Simulation summary

| crystal | symmetry | functional | remark | cell volume per atom [A^3/atom] | lab value |
|---|---|---|---|---|---|
| LiSnH$_{3}$ | P4mm | PBE | doubtful: it relaxed to a cell whose proportions differ from the given one's by over 8% | 21.8 | - |
| cadmium difluoride (CdF$_{2}$) | P4$_{2}$/mnm | PBEsol | - | 15.4 | CdF2 (Fm-3m): volume 13.03 Å³/atom (diffraction) |